Calculated properties

With DFT (PBEsol), we obtain for Sr2GaSn (space group Amm2) a frequency of the lowest Γ-point optical mode (negative values denote imaginary frequencies) of 83.03 1/cm.
Calculations on Fr2Li3I2Br3 (space group C2/m) with SOGGA yield an E_f of -1.6 eV per atom.
With DFT (PBEsol), we obtain for MgZnSSe (space group P6_3mc) a frequency of the lowest Γ-point optical mode (negative values denote imaginary frequencies) of 35.23 1/cm, an isotropic average of the lattice thermal conductivity tensor at 300 K of 12.42 W/(m·K), a lattice thermal conductivity perpendicular to the c axis at 300 K of 14.29 W/(m·K), a phonon thermal conductivity along the c-axis at 300 K of 8.677 W/(m·K) and a lattice thermal conductivity (κxx + κyy + κzz)/3 at 300 K with one isotope per element of 12.93 W/(m·K).
Calculations on SnSb2Te4 (space group R-3m) (-1% uniaxial strain along [1-100]) with r2SCAN+rVV10 yield a length of lattice vector a of 4.303 Å, a c-axis length of 42.32 Å, a ρ_calc of 6.367 g/cc, a nearest-neighbor distance averaged over all atoms of 3.045 Å, a shortest Sn–neighbor distance in the first coordination shell of 3.121 Å and a longest Sn–neighbour distance in the first coordination sphere of 3.126 Å. As measured, unstrained SnSb2Te4 (R-3m) has a = 4.296, c = 41.542 Å (powder X-ray diffraction at room temperature). As measured, unstrained SnSb2Te4 (trigonal, R-3m) has a density of 6.493 g/cm³ (calculated from lattice parameters).
With DFT (PBEsol), we obtain for Mg2Pb3S5 (space group R-3m) an E_f of -0.9 eV per atom.
With DFT (r2SCAN), we obtain for Zr2TiNbGe2 (space group P-4m2) an electron-phonon resistivity at 300 K of 34 micro-ohm cm.
With HISS, we obtain for Cd3Zn2S3Se2 (space group R3m) a computed direct band gap of 2.593 eV.
With SCAN+rVV10, we obtain for SnSTe (space group C2/m) (-1.6% biaxial strain in the (100) plane) a N(E) within ~0.2 eV of EF of 0.181 states/eV per atom.
With hybrid DFT (HSE06), we obtain for In2Ga3P2As3 (space group Imm2) (+2% equibiaxial strain in (001)) a longest Ga–neighbour distance in the first coordination sphere of 2.493 Å and a lattice strain perpendicular to the (001) planes of -1.869 %.
Calculations on Ta2Nb (space group I4/mmm) with WC yield a N(E) within ~0.2 eV of EF of 1.350 states/eV per atom and an average electron speed at the Fermi level of 5.054 10⁵ m/s.
With r2SCAN+D3(BJ), we obtain for CaLaPd2As2 (space group P-3m1) a N(E) within ~0.2 eV of EF of 0.259 states/eV per atom.
With DFT (r2SCAN), we obtain for RbAgCdTe2 (space group I-4m2) (remark: without LO-TO splitting) an ω_max(Γ) of 141 1/cm.
With PET-OMAD-S (machine-learned potential), we obtain for Zr4Al7B (space group P-6m2) a mean atomic volume of 17 A^3/atom.
With r2SCAN+SOC, we obtain for TaTi2W3 (space group Amm2) a mean atomic volume of 16 A^3/atom.
Calculations on HfSiCSn (space group R3m) (lattice parameters set to GeSiCSn values) with PET-OMat-S (machine-learned potential) (remark: without LO-TO splitting) yield an ω_max(Γ) of 737 1/cm.
Calculations on chalcopyrite MgSiP2 (space group I-42d) (+2% uniaxial strain along [110]) with DFT (r2SCAN) yield a length of lattice vector a of 5.781 Å, a c-axis length of 10.03 Å, a ρ_calc of 2.266 g/cc, a nearest-neighbor distance averaged over all atoms of 2.326 Å, a shortest Mg–neighbor distance in the first coordination shell of 2.550 Å and a longest Mg–neighbour distance in the first coordination sphere of 2.565 Å. When unstrained MgSiP2 (chalcopyrite, I-42d) is measured, a = 5.718 Å (298 K) and the density is 2.3 g/cm³ (298 K, X-ray).
With DFT (LDA), we obtain for ordered Sn0.6Ge0.4Te2 (space group P-3m1) a mean atomic volume of 29 A^3/atom.
Calculations on Rb2AuCl (space group Cmcm) (+2.4% uniaxial strain parallel to [010]) with DFT (r2SCAN) (remark: without LO-TO splitting) yield an ω_max(Γ) of 137 1/cm.
With DFT (PBEsol), we obtain for Zn2Sn2P3Sb (space group C2) a VRH shear modulus G of 35.39 GPa, a VRH Young's modulus of 89.83 GPa, a Poisson's ratio (Voigt–Reuss–Hill average) of 0.269, a polycrystalline longitudinal elastic wave velocity vl of 4.734 km s⁻¹, a shear sound speed (polycrystalline) of 2.660 km s⁻¹ and a Debye temperature ΘD from the average sound velocity of 304.7 K.
With DFT (r2SCAN), we obtain for Cu4MnSe4 (space group I-42m) (P = 16 GPa) a ΔV/V0 of -14.84 %.
Calculations on ZrNbRuN3 (space group P6_322) with MACE-MPA-0 (machine-learned potential) yield an E_f of -0.7 eV per atom.
With hybrid DFT (HSE06), we obtain for LuBiO4 (space group C2/c) a frequency of the lowest Γ-point optical mode (negative values denote imaginary frequencies) of 75.98 1/cm.
With hybrid DFT (HSE06), we obtain for Zr3S5Te (space group P31m) (remark: doubtful: it includes the strain energy of another functional's geometry) an E_f of -1.6 eV per atom.
Calculations on EuAgBi (space group P6_3mc) with DFT (PBEsol) yield a ρ_calc of 9.841 g/cc, a nearest-neighbor distance averaged over all atoms of 2.987 Å, a length of lattice vector a of 4.873 Å, a c-axis length of 7.691 Å and an average nearest-neighbor distance at the 14-coordinate Eu site of 3.481 Å.
Calculations on TiW3 (space group Immm) with DFT (r2SCAN) yield a frequency of the lowest Γ-point optical mode (negative values denote imaginary frequencies) of 145.9 1/cm.
Calculations on Cd2ZnS2Te (space group Imm2) with DFT (r2SCAN) yield an electron effective mass of 0.13 m_0.
With hybrid DFT (HSE06), we obtain for CN (space group Pnnm) (+0.5% uniaxial strain parallel to [010]) a mean atomic volume of 6 A^3/atom.
Calculations on MnGa2S4 (space group P-3m1) with hybrid DFT (HSE06) (remark: not the ground state; doubtful) yield a computed E_gap of 1.0 eV. In the lab, MnGa2S4 (I-4) shows a band gap of 3.75 eV (single crystal, along c, spectroscopic ellipsometry).
Calculations on CoRuAu2 (space group I-4m2) with HSE12s yield a magnetic moment per atom of 1.2 μ_B/atom.
With DFT (r2SCAN), we obtain for CuIn (space group P6_3/mmc) (+1.5% uniaxial strain parallel to [1-100]) a N(E) within ~0.2 eV of EF of 0.422 states/eV per atom, an average electron speed at the Fermi level of 10.55 10⁵ m/s, an energy difference ΔE with respect to the unstrained lattice of 0.193 meV per atom and a uniaxial stress (+ tensile, − compressive) of 0.309 GPa.
With DFT (PBEsol), we obtain for V2W2CN (space group I-4m2) a mean atomic volume of 11 A^3/atom.
Calculations on V2Cu5Pd (space group C222) with DFT (PBEsol) (remark: not the ground state) yield a mean atomic volume of 12 A^3/atom.